DFT results

1. Pb₂SnO₃ [P2₁/m, #11], -2.4% [100] uniaxial strain: HSE06@PBE calculated minimum vertical band gap 2.639 eV
2. InGaS₃ [C2/m, #12]: GLLB-SC calculated minimum vertical band gap 1.846 eV [measured: InGaS3 (P61): band gap 2.73 eV (imaging spectroscopic ellipsometry)]
3. Zn2SSe [P3m1], +1% biaxial strain in the (0001) plane: r²SCAN calculated minimum vertical band gap 2.105 eV
4. BN [P-6m2], +1% uniaxial strain along [11-20]: GFN1-xTB (tight binding) calculated minimum vertical band gap 3.944 eV [measured: BN (hexagonal (h-BN), P63/mmc): smallest direct gap 6.4 eV (film, 300 K, photocurrent spectroscopy)]
5. ScGe₂SbTe₅ [P3m1, #156], -3% biaxial strain parallel to (0001): rev-vdW-DF2 calculated minimum vertical band gap 0.410 eV
6. RbPb₂I₅ [I4/mcm, #140]: PBE0@PBE calculated minimum vertical band gap 3.456 eV
7. KAlHf₂S₅O [Amm2, #38]: PBE calculated minimum vertical band gap 1.262 eV
8. Na₃SbSe₄ (sodium selenoantimonate) [I4̄3m, #217], using the Na₃SbS₄ cell parameters: PBE+D3(BJ) calculated minimum vertical band gap 0.466 eV
9. Sr2ZrHfO6 [P4/mmm], at 4 GPa: revPBE calculated minimum vertical band gap 3.784 eV
10. Ga₅AlP₆ [P3m1, #156], +1% [11̄00] uniaxial strain: HSE06@PBE calculated minimum vertical band gap 2.036 eV
11. AlInN₂ [R3̄m, #166], +0.75% [0001] uniaxial strain: SCAN calculated minimum vertical band gap 2.734 eV [measured: Al0.5In0.5N (alloy, wurtzite, P63mc): optical gap 2.56 eV (film, sputtered on sapphire, degenerate n-type 10^20-10^21 cm-3, Burstein-Moss shifted)]
12. Zn₇HgSe₆Te₂ [Amm2, #38]: HSE06@PBE calculated minimum vertical band gap 1.622 eV
13. AlB₂N₃ [Cmc2₁, #36]: PBE0@PBE calculated minimum vertical band gap 6.549 eV
14. CsF (cesium fluoride) [Pm3̄m, #221], using the TlF cell parameters: r²SCAN calculated minimum vertical band gap 6.715 eV
15. LaBiAl₂O₆ [P3̄m1, #164]: GW (G0W0 from PBE) calculated minimum vertical band gap 3.702 eV
16. beta-silicon nitride, input structure in space group P63/m: HSE06@PBE calculated minimum vertical band gap 5.917 eV [measured: Si3N4 (γ, spinel, Fd-3m): band gap 5.05 eV]